Computed values

crystal & space group & system & functional & remark & result & measured \\
\hline
TaNbP$_{2}$ & Pc & - & PBEsol & - & unit-cell edge length a 4.688 Å; b 4.688 Å; c-axis lattice parameter 6.111 Å; density 8.993 g cm⁻³; average nearest-neighbor distance 2.513 Å; ∠(a, c) of the conventional cell 112.6 deg & - \\
Ti$_{2}$Pd$_{3}$ & Cmcm & (001) face, d$_{slab}$ = 9.3 Å & PBE & - & average nearest-neighbor distance 2.596 Å; height difference between the highest and lowest nuclei in the film 6.891 Å; minimum distance between any two atoms 2.573 Å & - \\
InGaAs$_{2}$ & P3m1 & neutral vacant In site (site 3 of 3), 36-site supercell & LDA & doubtful: the moment doesn't fit the electron count, so bands are partly filled on this k-mesh & computed HOMO-LUMO gap 0.000 eV & - \\
VTaC2 & R-3m & neutral V vacancy, 28-atom cell, from the pure elements & r2SCAN & - & E$_{f}$ 4.47 eV & - \\
SnSiGe2 & Pmm2 & neutral Ge vacancy (next to 2 Ge and 2 Sn), 32-atom cell, from the pure elements & PET-OMAD-S (machine-learned potential) & - & E$_{f}$ 1.60 eV & - \\
orthorhombic RuTe$_{2}$ & - & (010) face, d$_{slab}$ = 16.0 Å & r2SCAN & doubtful: it includes the strain energy of another functional's geometry & γ$_{surf}$ 1.04 J/m^2 & - \\
ilmenite-type MgGeO$_{3}$ & - & (0001) face, d$_{slab}$ = 4.6 Å & PBEsol & - & computed bandgap 3.30 eV & bulk MgGeO3 (Pbca): optical gap 5.68 eV (polycrystal, 295 K, diffuse reflectance) \\
Si2CGe & P3m1 & (11-20) surface, 6.8 Å film & PBE & - & VBM depth below vacuum 4.44 eV & - \\
β-AlF$_{3}$ & - & neutral vacant Al site (site 2 of 2), 24-site supercell & PBEsol & - & avg. 1NN radial relaxation around the defect (+ outward, − inward) -0.026 Å; max. displacement of host atoms 0.396 Å & - \\
Li$_{4}$Ga$_{4}$SiGe$_{3}$ & P-43m & - & PET-OMat-S (machine-learned potential) & - & volume 17.7 Å³ per atom & - \\
PtCuSn$_{2}$ & Pnnm & (010) face, d$_{slab}$ = 10.5 Å & LDA & - & DOS within ~0.2 eV of E$_{F}$ 0.568 states/eV per atom & - \\
C49-TiSi$_{2}$ & - & (001) face, d$_{slab}$ = 7.2 Å & LDA & - & WF 4.66 eV & TiSi2 (Fddd): work function 3.95 eV \\